## monoclinic AlB3SbAs3 (space group Pm, monoclinic)
HSE06 results
formation energy: 0.01 eV per atom

## monoclinic Sc2Te2O6ClF (space group Pm, monoclinic)
SevenNet-l3i5+D3(BJ) (machine-learned potential) results
formation energy: -2.19 eV per atom

## tetragonal MgIn2Te4 (space group I-42m, tetragonal)
PET-OMat-S+D3(BJ) (machine-learned potential) results
formation energy: -0.44 eV per atom

## tetragonal ordered Sc3Hf0.5Zr0.5Cu2 (space group I4/mmm, tetragonal)
SG4 results
formation energy: -0.15 eV per atom

## Ba2BiSbO6 (space group R-3)
r2SCAN results
formation energy: -2.24 eV per atom

## rhombohedral GdLiO2 (space group R-3m, rhombohedral)
PBEsol results
formation energy: -2.81 eV per atom

## rhombohedral Ga3Al4P6Sb (space group R3m, rhombohedral)
PET-MAD-S 1.6 (machine-learned potential) results
formation energy: -0.56 eV per atom

## orthorhombic ordered Ba0.25Ca0.75O (space group Cmmm, orthorhombic)
PBEsol+D3(BJ) results
formation energy: -3.01 eV per atom

## tetragonal NaCdP (space group P4/nmm, tetragonal)
PET-OMAD-S (machine-learned potential) results
formation energy: -0.30 eV per atom

## tetragonal Sc3ZrSn2 (space group P-4m2, tetragonal)
PET-OMAD-S (machine-learned potential) results
formation energy: -0.62 eV per atom

## orthorhombic MgZnSiO4 (space group Cmc2_1, orthorhombic)
HSE06 results
formation energy: -2.31 eV per atom

## monoclinic ordered HfSe1.5Te0.5 (space group Cm, monoclinic)
r2SCAN+D3(BJ) results
formation energy: -1.40 eV per atom

## Na2Mg2AsBi (space group P4mm)
PET-OMat-S (machine-learned potential) results
formation energy: -0.48 eV per atom

## orthorhombic ordered Ta0.5Nb0.5N (space group Pmc2_1, orthorhombic)
PET-OMAD-S (machine-learned potential) results
formation energy: -0.91 eV per atom

## TiVGe (space group I4/mmm)
LDA results
remark: doubtful: it includes the strain energy of another functional's geometry
formation energy: -0.62 eV per atom

## TiRu (space group P4/mmm)
PBEsol results
formation energy: -0.76 eV per atom
measured: TiRu (Pm-3m): formation enthalpy -154 kJ/mol, or -0.7981 eV/atom (calorimetry)